Simulation summary

Lu3O4Cl (R-3m)
functional: GGA-PBE
computed direct gap Eg^dir: 3.61 eV

monoclinic W3Se2Br12 (C2/m)
functional: HSE
computed direct gap Eg^dir: 1.35 eV

cubic RaCl2 (Fm-3m), spin-unpolarized
functional: rev-vdW-DF2
computed direct gap Eg^dir: 5.01 eV

orthorhombic Hf2SrBaO6 (Imm2)
functional: HSE
computed direct gap Eg^dir: 5.58 eV

orthorhombic NbLiO3 (Cmme)
functional: HSE
computed direct gap Eg^dir: 5.02 eV
experiment: NbLiO3 (R3c): smallest direct gap = 4.12 eV (optical absorption)

orthorhombic Hg2Pb5Br10 (Amm2)
functional: HSE
computed direct gap Eg^dir: 2.66 eV

tetragonal TiLaRbO4 (P4/nmm)
functional: HSE
computed direct gap Eg^dir: 4.21 eV

Na2CaSnSe4 (P2/m)
functional: r2SCAN+rVV10
computed direct gap Eg^dir: 0.16 eV